Simulation summary

Al7P2As3Sb2 (#160), -1.5% isotropic strain within the (10-10) plane / PBE0-1/3 / calculated minimum direct band gap: 2.357 eV
ordered In0.25Ga0.25Al0.5N (#111) / SOGGA11-X / calculated minimum direct band gap: 5.061 eV
CdSnAsSb (I212121) / mBJ (remark: doubtful: the gap is so narrow that the bands may be crossed or inverted) / calculated minimum direct band gap: 0.095 eV
CuAgZnGeS4 (#82) / r2SCAN0 / calculated minimum direct band gap: 2.617 eV
Ag2NaInBr4 (P2/m), on the lattice of K2NaInBr4 / TPSSh / calculated minimum direct band gap: 3.135 eV
Fr2KTl3Cl6 (#38) / HISS+SOC / calculated minimum direct band gap: 4.036 eV
Al2NP (#26), under biaxial strain of -3% in the (010) plane, other dimensions fixed / DFT (r2SCAN) / calculated minimum direct band gap: 1.062 eV
chalcopyrite copper thiogallate (#122), under biaxial strain of +1.5% in the (001) plane, other dimensions fixed / GW (G0W0@HSE06) / calculated minimum direct band gap: 1.993 eV; vs experimental value: unstrained CuGaS2 (I-42d): band gap 2.5 eV (10 K, free-exciton photoluminescence)
CsZnAs (#187), same cell size and shape as CsZnP / PBEsol+D3(BJ)+SOC / calculated minimum direct band gap: 0.385 eV
ordered ZnS0.25Se0.5Te0.25 (#121), uniaxial strain ε = -3% along [001] / r2SCAN+rVV10+SOC / calculated minimum direct band gap: 1.748 eV
ordered Sc0.25Al0.75N (#156), -3% isotropic strain within the (0001) plane / hybrid DFT (HSE06) / calculated minimum direct band gap: 4.098 eV
α-silver aluminium oxide, uniaxial strain ε = -1.5% along [1-100] / SOGGA11-X / calculated minimum direct band gap: 6.260 eV
Cu2MgGeSe4 (#121) / OFR2 / calculated minimum direct band gap: 0.252 eV
Ti4Pt4Pb3Si (#38) / rev-vdW-DF2 / calculated minimum direct band gap: 0.636 eV
BeZnTe2 (#160), +1.5% isotropic strain within the (0001) plane / hybrid DFT (HSE06) / calculated minimum direct band gap: 2.865 eV
CdBeSe2 (#122) / hybrid DFT (HSE06) / calculated minimum direct band gap: 2.790 eV
ordered Cd0.2Hg0.4Zn0.4Se (#160), under biaxial strain of +3.6% in the (0001) plane, other dimensions fixed / hybrid DFT (HSE06) / calculated minimum direct band gap: 0.680 eV
InSbSeTe2 (#12) / r2SCAN+D3(BJ) (remark: doubtful: the gap is so narrow that the bands may be crossed or inverted) / calculated minimum direct band gap: 0.136 eV
ordered Cd0.75Zn0.25S0.75Te0.25 (#160) / DFT (r2SCAN) / calculated minimum direct band gap: 1.221 eV
zinc carbodiimide (#166) / hybrid DFT (HSE06) / calculated minimum direct band gap: 4.776 eV
CoAsO4 (#12) / rVV10 / calculated minimum direct band gap: 1.204 eV
In2Ga2Al3N7 (R3m) / r2SCAN+rVV10 / calculated minimum direct band gap: 0.974 eV
MgLaCuP2 (#156), -2.4% isotropic strain within the (11-20) plane / PBEsol+D3(BJ) / calculated minimum direct band gap: 1.038 eV
ordered Cs0.5Rb0.5LiSe (#99) / PBE0 / calculated minimum direct band gap: 3.958 eV